DFT results

Q: What does DFT-HSE06 give for Br3Fe (R-3, no. 148)?
A: The calculated band gap is 2.04 eV.

Task: estimate the GW (G0W0 from PBE) result for NaLiNb2O6 (R3).
Answer: calculated band gap 4.62 eV

Task: estimate the DFT-r2SCAN result for cubic perovskite O3SrTi.
Answer: calculated band gap 2.37 eV
In experiments on O3SrTi (Pm-3m), the band gap is 3.2 eV (powder, photoelectrochemical photocurrent spectrum).

Q: What does revPBE give for the (110) surface of CsCl-type MnNi (thickness t = 4.1 Å)?
A: The calculated band gap is 0.00 eV.
In the lab, bulk MnNi (L1_0, P4/mmm) shows a band gap of 0 eV (a metal, no gap).

Q: What does DFT-PBE give for the (110) surface of rocksalt CHf (Fm-3m, no. 225) (thickness t = 11.5 Å)?
A: The calculated band gap is 0.00 eV.

Q: What does DFT-HSE06 give for vacancy-ordered double perovskite Cl6Rb2Ti (Fm-3m, no. 225)?
A: The calculated band gap is 3.48 eV.

Task: estimate the optB88-vdW result for the (11-20) surface of AlO3Y (R-3c, no. 167) (thickness t = 5.3 Å).
Answer: calculated band gap 4.14 eV

Task: estimate the DFT (LDA) result for the (001) surface of B20 CoSi (P213, no. 198) (thickness t = 4.4 Å).
Answer: calculated band gap 0.00 eV

Task: estimate the DFT-PBE result for a two-dimensional (2D) nanosheet of Ge6PbS3Se5Sn.
Answer: calculated band gap 1.03 eV

Q: What does DFT-PBEsol give for AlLuNiRe (F-43m, no. 216)?
A: The calculated band gap is 0.00 eV.

Q: What does DFT-PBEsol give for the (0001) surface of Al3Cu2 (P-3m1, no. 164) (thickness t = 20.0 Å)?
A: The calculated band gap is 0.00 eV.

Task: estimate the DFT-r2SCAN result for a (110)-oriented film of CuSn4 (around 8 angstroms thick, outermost tin swapped out for aluminum).
Answer: calculated band gap 0.00 eV

Task: estimate the DFT-PBE result for the (11-20) surface of ordered In0.8Ga0.2As0.4Sb0.6 (R3m, no. 160) (thickness t = 8.9 Å).
Answer: calculated band gap 0.93 eV

Task: estimate the HSE06@PBE result for orthorhombic tridymite (O2Si) (C2221, no. 20).
Answer: calculated band gap 7.34 eV
In the lab, O2Si (quartz, P3121) shows a band gap of 9.0 eV (approximate).

Task: estimate the DFT (LDA) result for a two-dimensional (2D) nanosheet of B2InN3 (R-3c, no. 167) (thickness of 2 layers).
Answer: calculated band gap 2.39 eV

Task: estimate the DFT-PBEsol result for Ga2InN3 (Fmm2, no. 42).
Answer: calculated band gap 0.00 eV

Task: estimate the PBEsol+D3 result for a sheet of SnSSe (P63mc) (4 layers).
Answer: calculated band gap 0.52 eV
As measured, SnSSe (alloy, P-3m1) has a band gap of 1.59 eV (nanostructure, diffuse reflectance).

Task: estimate the DFT-PBEsol result for K2TaNbO6 (R3m).
Answer: calculated band gap 2.08 eV
Measurements on KTa0.5Nb0.5O3 (alloy) find a band gap of 3.6 eV.

Q: What does DFT-HSE06 give for Br3ClTi (P2, no. 3)?
A: The calculated band gap is 2.84 eV.

Q: What does DFT-PBE give for the (11-20) surface of ordered In0.5Al0.5P0.5As0.5 (R3m, no. 160) (thickness t = 16.3 Å)?
A: The calculated band gap is 0.91 eV.

Q: What does r2SCAN+D3(BJ) give for a two-dimensional (2D) nanosheet of MoNbReS6 (Cm, no. 8) (thickness of 2 layers)?
A: The calculated band gap is 0.84 eV.

Q: What does r2SCAN+rVV10 give for a two-dimensional (2D) nanosheet of Bi3SbTe6 (Cm, no. 8) (1-layer slab)?
A: The calculated band gap is 1.19 eV.

Task: estimate the DFT-HSE06 result for the (110) surface of thortveitite-type As2Mg2O7 (thickness t = 15.5 Å) (remark: doubtful: the cells may differ in a second way, such as a distortion that only some of them made, so their differences needn't come from the stated change).
Answer: calculated band gap 4.93 eV

Task: estimate the WC result for a two-dimensional (2D) nanosheet of ordered W0.5Mo0.5TeSe.
Answer: calculated band gap 0.00 eV